{"compound": "ordered Sn0.5Si0.5O2", "space_group": "F-43m", "method": "rigid-ion Morse (force field)", "K_0 [GPa]": 97}
{"compound": "Mg2ZnCuO4", "space_group": "P-6m2", "system": "(2,2) superlattice", "method": "SevenNet-0 (machine-learned potential)", "E_form [eV/atom]": -1.81}
{"compound": "ordered In0.5Al0.25Ga0.25P0.5As0.5", "space_group": "Pm", "system": "(3,3) superlattice", "method": "PBE", "density [g/cm³]": 4.468, "average nearest-neighbor distance [Å]": 2.468, "length of lattice vector a [Å]": 7.157, "lattice constant b [Å]": 12.40, "cell length c [Å]": 7.165, "lattice parameter β (conventional cell) [°]": 109.3}
{"compound": "FeI2", "system": "sheet", "method": "rev-vdW-DF2", "workfunction [eV]": 5.14}
{"compound": "Sr2N", "space_group": "R-3m", "method": "r2SCAN", "density [g/cm³]": 3.507, "average nearest-neighbor distance [Å]": 2.605, "length of lattice vector a [Å]": 3.842, "cell length c [Å]": 21.03, "average distance from Sr to its 3 nearest neighbors [Å]": 2.605, "experiment": "density = 3.547 g/cm³ (X-ray), a = 3.857, c = 20.696 Å (anti-CdCl2 type, neutron powder diffraction)"}
{"compound": "TaMo2", "space_group": "Fmmm", "method": "PBE", "density of states within about 0.4 eV of the Fermi energy [states/eV per atom]": 0.559}
{"compound": "TiCo2Al", "space_group": "P4/mmm", "method": "rSCAN", "remark": "doubtful: it includes the strain energy of another functional's geometry", "E_form [eV/atom]": -0.54, "experiment": "TiCo2Al (Fm-3m): formation enthalpy = -220 kJ/mol (powder, 298 K, high-temperature direct synthesis calorimetry)"}
{"compound": "GeSb2S4", "system": "nanosheet", "method": "LDA", "remark": "doubtful", "electron affinity [eV]": 5.96}